B27-titanium monoboride, (010) face, film 9.1 angstroms in thickness; DFT (r2SCAN); average DOS within approximately ±0.2 eV of the Fermi level: 0.559 states/eV per atom
dicobalt boride (space group I4/mcm, No. 140); optB88-vdW; average DOS within approximately ±0.2 eV of the Fermi level: 1.071 states/eV per atom; spin polarisation in the vicinity of the Fermi level: -49.37 %; maximum local spin moment: 0.880 Bohr magnetons [observed: ordered moment 0.8 μB (tetragonal CuAl2-type, for Co)]
L10 CuNi, Pt on the Ni site, x_Pt = 25%; DFT (LDA); a-axis length: 2.496 Å; c: 3.574 Å; mean dopant–neighbour distance over the 12 closest atoms: 2.506 Å; relative change in volume per atom: 7.106 %
Pb3S3Se2Sn2 (space group Cm, No. 8), neutral Sn antisite on the Se site (site 1 of 2), supercell of 30 atoms; DFT (PBEsol); mean radial displacement of the defect's first coordination shell (positive outward): 0.005 Å; largest host-atom relaxation distance: 0.095 Å
CoCuFe2 (space group Pmmm, No. 47); PET-OMat-S (machine-learned potential); E_f: 0.08 eV per atom
MgGeO3 (space group C2/m), (100) surface, 6.2 Å film; DFT (PBE); theoretical Eg: 3.55 eV [observed: bulk MgGeO3 (Pbca): optical gap 5.68 eV (polycrystal, 295 K, diffuse reflectance)]
As4FeNi (space group R-3m, No. 166); PET-OMat-S (machine-learned potential); C44: 39.42 GPa; νH: 0.379; longitudinal wave velocity of the polycrystalline aggregate: 4.912 km/s; polycrystalline transverse sound velocity: 2.167 km/s; Debye characteristic temperature from elastic data: 288.0 K
ordered NaBr0.5Cl0.5 (space group P4/mmm, No. 123); PBE+D3(BJ) (remark: doubtful: it includes the strain energy of another functional's geometry); formation energy referenced to the Fm-3m phases of NaBr and NaCl: 12.40 meV per atom
NbPZr (space group Pnma, No. 62), (001) face, film 16.5 angstroms in thickness; DFT (PBEsol); specific surface energy: 2.28 J/m^2
CoFeNi (space group Imm2, No. 44), (010) face, film 3.5 angstroms in thickness; DFT (PBEsol); nearest-neighbor distance averaged over all atoms: 2.381 Å; vertical distance between the film's topmost and bottommost nuclei: 1.658 Å; minimum atomic pair distance r_min: 2.377 Å
TiS2 (space group P-3m1), sheet, 1 layer; PBE+D3(BJ); cleavage energy: 0.53 J/m^2
PbSnI6 (space group R3); DFT (r2SCAN); theoretical Eg^dir: 1.044 eV
PbSnTa6 (space group Pm-3, No. 200), neutral Ta antisite on the Sn site, supercell of 32 atoms; PW91 (remark: doubtful: the average over energy may be far from the value at the Fermi level itself, and can even change the other way); average DOS within approximately ±0.4 eV of the Fermi level: 0.877 states/eV per atom
C2TaV (space group P4/mmm, No. 123), (110) face, film 4.3 angstroms in thickness; r2SCAN+SOC; work function Φ: 3.51 eV
SnGeO4 (space group Cmmm); DFT (PBE); theoretical largest gap near EF: 0.870 eV; theoretical E_LUMO − E_HOMO: 0.870 eV
Mg2O3Zn (space group Cc, No. 9), neutral vacancy on the O sublattice (site 2 of 3), 36-atom simulation cell, with respect to the elemental phases; DFT (PBEsol); E_f: 5.45 eV